Within r2SCANh, silver tetrathiophosphate (No. 217) is found to have a computed band gap of 2.09 eV. Experiment gives Ag3PS4 (Pmn21) an optical gap of 2.43 eV (at room temperature, by diffuse reflectance). Ti2HfScN5 (No. 8) was studied in r²SCAN, where its computed band gap equals 1.08 eV. RhYCa (No. 62) was studied in HSE, where its computed band gap equals 0.00 eV. AuRbS2 (No. 127) was studied in HSE, where its computed band gap equals 2.16 eV. Zn4Te3S (Pmn21) was studied in r2SCAN+rVV10, where its computed band gap equals 1.88 eV. Within HSE, ZrBrCl (No. 62) is found to have a computed band gap of 1.20 eV. ReV4As4 (No. 87) was studied in r²SCAN, where its computed band gap equals 0.00 eV. Within HSE, lanthanum cobalt manganese oxide (No. 14) is found to have a computed band gap of 2.68 eV. Within GGA-PBE, NbTaBN (No. 63) is found to have a computed band gap of 0.00 eV. TaInSr2O6 (No. 12) was studied in HSE, where its computed band gap equals 5.77 eV. Measurements on TaInSr2O6 (P21/c) find a band gap of 3.84 eV (powder, diffuse reflectance). Si2O3S (No. 5) was studied in HSE, where its computed band gap equals 6.06 eV. Within DD-r2SCANH with spin-orbit coupling, Bi2SiO5 (Cmc21) is found to have a computed band gap of 4.49 eV. beta-zirconium nitride bromide was studied in HSE, where its computed band gap equals 2.34 eV. Within r2SCAN+rVV10, Ni3KP (No. 107) is found to have a computed band gap of 0.00 eV. Within r²SCAN, BaCu2O3 (Cmmm) is found to have a computed band gap of 0.98 eV. wurtzite magnesium sulphide was studied in GW (G₀W₀@r2SCAN), where its computed band gap equals 5.60 eV. Within HSE, SrTiB2O6 (No. 148) is found to have a computed band gap of 4.83 eV. Within r2SCAN+U, MnICl (Pmm2) is found to have a computed band gap of 3.06 eV. SbAsTe2I2 (C2/m) was studied in HSE, where its computed band gap equals 1.05 eV. cubic double perovskite Sr2MnMoO6 (Fm-3m) was studied in HSE, where its computed band gap equals 1.94 eV. lithium lanthanum orthosilicate (No. 60) was studied in HSE, where its computed band gap equals 6.54 eV. Within r2SCAN+rVV10, WSe2 (C2/m) is found to have a computed band gap of 0.00 eV. When WSe2 (P63/mmc) is measured, the band gap is 1.25 eV (an indirect gap, at an unstated temperature). TiFeAlC (P4/nmm) was studied in r²SCAN, where its computed band gap equals 0.00 eV. Within HSE, Ag2BaSnSe4 (I222) is found to have a computed band gap of 0.87 eV. When Ag2BaSnSe4 (I222) is measured, the band gap is 1.42 eV (298 K, diffuse reflectance).